DFT results

KLiO (I4/mmm) by r2SCAN+rVV10 → average volume per atom 19 A^3/atom
Ta<sub>2</sub>Sn (I4/mmm, tetragonal) by optB88-vdW → frequency of the lowest Γ-point optical mode (negative values denote imaginary frequencies) 144.3 1/cm
M-type yttrium tantalate, +1% strain applied along the [100] axis by PBE0 → calculated lowest direct bandgap 6.707 eV, energy difference ΔE with respect to the unstrained lattice 0.794 meV atom⁻¹, uniaxial tensile stress (negative in compression) 2.043 GPa; vs experimental value: unstrained YTaO4 (C2/c): optical gap = 5.0 eV (single crystal, absorption edge from Tauc plots of polarized transmittance)
ScAlF<sub>6</sub> (Fm-3m, cubic) by DFT (PBEsol) → average volume per atom 14 A^3/atom
B2 TiCo, sheared by +4.5% between the [001] and [110] axes by DFT (PBEsol) → net magnetic moment μ 0.4 Bohr magnetons per atom
cobalt phosphosulfide (Pmn2<sub>1</sub>, orthorhombic), -2% strain applied along the [100] axis by DFT (LDA) → energy difference ΔE with respect to the unstrained lattice 4.345 meV atom⁻¹, uniaxial tensile stress (negative in compression) -5.315 GPa
AgBi<sub>3</sub>O<sub>6</sub> (P2/m, monoclinic) by PBEsol+D3(BJ) → average volume per atom 14 A^3/atom
Nb<sub>2</sub>Ti<sub>3</sub>Mn (R-3m, rhombohedral) by HSEsol → frequency of the lowest Γ-point optical mode (negative values denote imaginary frequencies) 139.5 1/cm